First-principles data

With DFT (r2SCAN), we obtain for tetragonal AuCsF$_2$ in P4/mmm a heat of formation of -1.85 eV per atom.

With DFT (r2SCAN), we obtain for SmAuS2 in R-3m a heat of formation of -1.47 eV per atom.

With DFT (r2SCAN), we obtain for beta′-AgZn in Pm-3m a heat of formation of -0.03 eV per atom. Experiment gives it a formation enthalpy of -13 kJ/mol, or -0.068 eV/atom.

With r2SCAN+rVV10, we obtain for trigonal Nb$_3$TeI$_7$ in P3m1 a heat of formation of -0.68 eV per atom.

With DFT (r2SCAN), we obtain for hexagonal CuLi$_2$P in P6$_3$/mmc a heat of formation of -0.64 eV per atom.

Calculations on BeThB2O6 in Pca21 (no spin) with DFT (r2SCAN) yield a heat of formation of -3.11 eV per atom.

With DFT (PBEsol), we obtain for cubic Li$_3$Ge in Fm-3m a heat of formation of -0.34 eV per atom.

With DFT (r2SCAN), we obtain for tetragonal Ir$_6$GeP$_2$ in I4/mmm a heat of formation of -0.34 eV per atom.

Calculations on SrCaSi in Pnma with r2SCAN+rVV10 yield a heat of formation of -0.56 eV per atom.

With DFT (r2SCAN), we obtain for BaPH in R3m a heat of formation of -0.91 eV per atom.

Calculations on triclinic Zr$_2$GaLu$_3$F$_{20}$ in P1 with DFT (r2SCAN) yield a heat of formation of -3.98 eV per atom.

Calculations on Sr2HgO2I2 in C2/m with r2SCAN+rVV10 yield a heat of formation of -2.01 eV per atom.

Calculations on LiNi2B2 in I41/amd with DFT (r2SCAN) yield a heat of formation of -0.15 eV per atom.

With r2SCAN+rVV10, we obtain for trigonal LaRaLiCl$_6$ in P3 a heat of formation of -2.69 eV per atom.

With DFT (PBE), we obtain for cubic ZnMn$_3$N in Pm-3m a heat of formation of -0.21 eV per atom.

With DFT (r2SCAN), we obtain for half-Heusler CdLiSb a heat of formation of -0.26 eV per atom.